DFT results

* BeHgZnS3 (#44), (100) in-plane biaxial strain of +1.5%: PBEsol calculated lowest direct bandgap 1.140 eV
* Rb2NaP (P63/mmc), -0.75% biaxial strain in the (0001) plane: r2SCAN (remark: without LO-TO splitting) maximum zone-center phonon frequency (no LO-TO splitting) 179 cm⁻¹
* Sc3In2YN6 (#164): LDA average volume per atom 11.9 Å³/atom
* Nb2CuCS2 (#156), under biaxial strain of -1.5% in the (11-20) plane, other dimensions fixed: TM DOS near EF (about ±0.2 eV) 0.261 states/eV per atom
* Ti3SeS (#63): GFN1-xTB (tight binding) (remark: without LO-TO splitting) maximum zone-center phonon frequency (no LO-TO splitting) 305 cm⁻¹
* CsTlY2Se4 (#187): PET-OMAD-S (machine-learned potential) VRH shear modulus G 21.83 GPa, Hill Young's modulus EH 55.39 GPa, elastic stiffness constant C11 65.51 GPa, elastic stiffness constant C12 24.67 GPa, elastic stiffness constant C13 26.35 GPa, elastic stiffness constant C33 73.75 GPa
* TiRuRhSn (F-43m): PBEsol formation energy -0.59 eV atom⁻¹
* La2Rh2Ag (#10), under biaxial strain of +2.4% in the (001) plane, other dimensions fixed: PET-MAD-S 1.6 (machine-learned potential) (remark: without LO-TO splitting) maximum zone-center phonon frequency (no LO-TO splitting) 156 cm⁻¹
* Al2CO (R-3m), +2.25% biaxial strain in the (10-10) plane, other dimensions held: PBE0 calculated lowest direct bandgap 2.176 eV
* Ti4WV3C4 (#160): PET-OMAD-S (machine-learned potential) average volume per atom 11.9 Å³/atom
* Fe4Al3GaGe4 (#107): PBEsol lowest zone-center optical phonon frequency (negative if imaginary) 124.9 cm⁻¹
* RbI2 (#139): optB88-vdW average volume per atom 48.1 Å³/atom
* CaMg2Sb2O8 (#147): PBEsol elastic stiffness constant C33 100.5 GPa, elastic stiffness constant C44 10.95 GPa, VRH Poisson's ratio 0.380, vL (polycrystal) 5.167 km s⁻¹, transverse sound velocity vt of the polycrystalline aggregate 2.273 km s⁻¹, θD from the mean sound velocity 302.4 K
* BaAuGe2 (#166): PET-OMat-S (machine-learned potential) bulk modulus 48 GPa
* VRh3 (Pm-3m), -2.4% uniaxial strain along [001]: PBEsol (remark: without LO-TO splitting) maximum zone-center phonon frequency (no LO-TO splitting) 245 cm⁻¹
* LaRuSi3 (#42): r2SCAN calculated band gap 0.00 eV; vs lab value: LaRuSi3 (I4mm): band gap = 0 eV (a metal, no gap)